First-principles data

HSE06 run on Al4NAs2P (P3m1) (remark: without LO-TO splitting) finished: highest optical phonon frequency at Γ = 722 cm-1
GAM run on Si3C (P3m1), under an applied pressure of 5 GPa finished: density of states within about 0.2 eV of the Fermi energy = 0.198 states/eV per atom, ⟨vF⟩ = 5.165 10⁵ m/s, intraband plasma frequency ωp (isotropic average) = 3.255 eV, ħω_p,ab = 3.620 eV, Drude ħω_p (c-axis component) = 2.361 eV, ⟨ρλ⟩ (orientational average) = 25.93 10⁻¹⁶ Ω m²
PBEsol run on CrBaF6 (R-3m), +0.5% biaxial strain parallel to (0001) finished: density of states within about 0.2 eV of the Fermi energy = 0.915 states/eV per atom, DOS spin polarization near EF = 100 %, largest local magnetic moment (spin contribution) = 1.695 μB, E(ε) − E(0) = 0.275 meV per atom, mean in-plane stress (negative in compression) = 0.559 GPa
r2SCAN run on AlFeLa2O6 (I4/m) (remark: not the ground state) finished: E_form = -3.2 eV per atom
MACE-MPA-0 (machine-learned potential) run on Al2Pt3Ca (P6/mmm) finished: average volume per atom = 18 Å^3/atom
optPBE-vdW run on CdMgSTe (P3m1), +0.5% uniaxial deformation along [0001] (remark: without LO-TO splitting) finished: highest optical phonon frequency at Γ = 334 cm-1
r2SCAN run on Ga2Bi5ScO2 (I4/mmm) finished: mass density = 8.694 g cm⁻³, average distance from each atom to its closest neighbor = 2.588 Å, a = 6.844 Å, length of lattice vector c = 10.29 Å, avg. distance from Sc to its 2 NNs = 1.954 Å, avg. distance from Bi to its 2 NNs = 2.636 Å
DD-PBE0 run on K3H2F (Immm), under an applied pressure of 4.5 GPa finished: theoretical band gap = 7.2 eV
r2SCAN run on Pd2ScSb (I4/mmm) (remark: doubtful) finished: room-temperature resistivity = 106 uOhm cm
r2SCAN run on InCuSr2O3S (P4/nmm), +0.8% biaxial strain parallel to (001) finished: average volume per atom = 16 Å^3/atom
r2SCAN-L run on V2MoS6 (R-3), at the lattice parameters of MoSn2S6 finished: density of states within about 0.2 eV of the Fermi energy = 0.670 states/eV per atom, DOS spin polarization near EF = 99.21 %, largest local magnetic moment (spin contribution) = 1.951 μB
HSE06 run on SnCs2P2 (Ibam) finished: E_form = -0.4 eV per atom
PBEsol run on nickel monosilicide (NiSi) (C2/m) finished: average volume per atom = 12 Å^3/atom; vs observed: NiSi (Pnma): volume 12.09 Å³/atom (diffraction)
OFR2 run on HfBa6O8 (Fm-3m) finished: theoretical band gap = 2.5 eV
HSE06 run on ordered W0.25Mo0.75N (Cmm2) finished: density of states within about 0.2 eV of the Fermi energy = 0.413 states/eV per atom
PBEsol run on ScAlCO (R-3m) finished: min. optical phonon freq. at Γ (imag. as negative) = 129.9 cm-1